| Formula | Space group | Case | observed | Theory | Result |
|---|---|---|---|---|---|
| LaPd2As2 | I4/mmm, no. 139 | - | - | AM05 | E_f -0.9 eV per atom |
| rhombohedral BiFeO3 | R3c | - | bulk modulus = 100 GPa (powder, synchrotron XRD in a diamond anvil cell at room temperature) | r2SCAN | compression modulus 109 GPa |
| Cs2MgSn3Se8 | P212121 | - | volume = 33.29 Å³/atom (293 K, diffraction) | LAK | cell volume per atom 36 Å³/atom |
| P-phase sodium niobate | - | at the r2SCAN geometry | band gap = 3.48 eV | B3LYP | computed band gap Eg 4.2 eV |